At the r2SCAN+rVV10 level, MnSn(OH)6 (space group R-3) shows a largest atomic moment of 4.25 μB, a magnetisation of 0.00 T and a lead of parallel spins over the best other order of -3 meV per magnetic atom.
At the r2SCAN+rVV10 level, SnBiYO$_{6}$ (space group P321, trigonal) shows a formation energy of -2.14 eV per atom.
Experiment gives Bi (R-3m) a cohesive energy of 49.7 kcal/mol, or 2.16 eV per atom (heat of atomization). Experiment gives Bi (phase not stated) a density of 9.8 g/cm³ (solid phase). According to r2SCAN+rVV10, simple cubic Bi (space group Pm-3m) (no spin) has a density of 10.27 g/cm³, a cohesive energy of 2.49 eV/atom and a states at Fermi level of 0.533 per eV per atom.
According to r2SCAN meta-GGA, CrScO$_{2}$ (space group P2/c, monoclinic) has a volume of 13.2 Å³ per atom.
According to r2SCAN+rVV10, Sc$_{3}$Si$_{4}$Bi$_{3}$ (space group P4/mmm, tetragonal) has a density of 6.64 g/cm³, an energy above competing phases of 251 meV/atom, a cohesive energy of 4.24 eV/atom and a states at Fermi level of 0.45 per eV per atom.
When Ca3Ru2O7 (Cmc21) is measured, the ordered moment is 1.95 μB (orthorhombic bilayer Ruddlesden-Popper, single crystal, for Ru, vibrating sample magnetometry). According to r2SCAN meta-GGA, bilayer ruthenate Ca$_{3}$Ru$_{2}$O$_{7}$ (remark: the magnetic order is undecided) has a largest atomic moment of 1.13 μB, a magnetisation of 0.32 T, a size of the spin polarisation at Fermi level of 100 % and a lead of parallel spins over the best other order of 0.0 meV per magnetic atom.
According to r2SCAN meta-GGA, AlHfBO5 (space group C2/c) has a formation energy of -3.18 eV per atom.
As measured, CuGaO2 (R-3m) has a density of 6.034 g/cm³ (X-ray). At the r2SCAN meta-GGA level, wurtzite-derived β-copper gallium oxide shows a density of 5.76 g/cm³, an energy above competing phases of 174 meV/atom and a cohesive energy of 4.44 eV/atom.
According to r2SCAN meta-GGA, NiMnSc$_{6}$ (space group Aea2, orthorhombic) has a density of 3.63 g/cm³, an energy above competing phases of 146 meV/atom, a cohesive energy of 4.01 eV/atom and a states at Fermi level of 0.95 per eV per atom.
According to r2SCAN meta-GGA, NiBa$_{2}$As$_{2}$ (space group Immm, orthorhombic) has a volume of 26.4 Å³ per atom.
At the r2SCAN meta-GGA level, Co$_{5}$Y$_{2}$LuCa$_{2}$C$_{5}$ (space group P-4m2, tetragonal) shows a density of 5.65 g/cm³, an energy above competing phases of 88 meV/atom, a cohesive energy of 5.43 eV/atom and a states at Fermi level of 0.46 per eV per atom.
According to PBEsol+DMFT at 600 K with a fixed double counting, 1T-VSe2 (space group P-3m1) (double counting: fixed, kelvin: 600) has a magnetic ions' share of the states at the poorer edge of the gap by DMFT, taken as 0 if there is no gap or a wide band sets it of 0.00 %.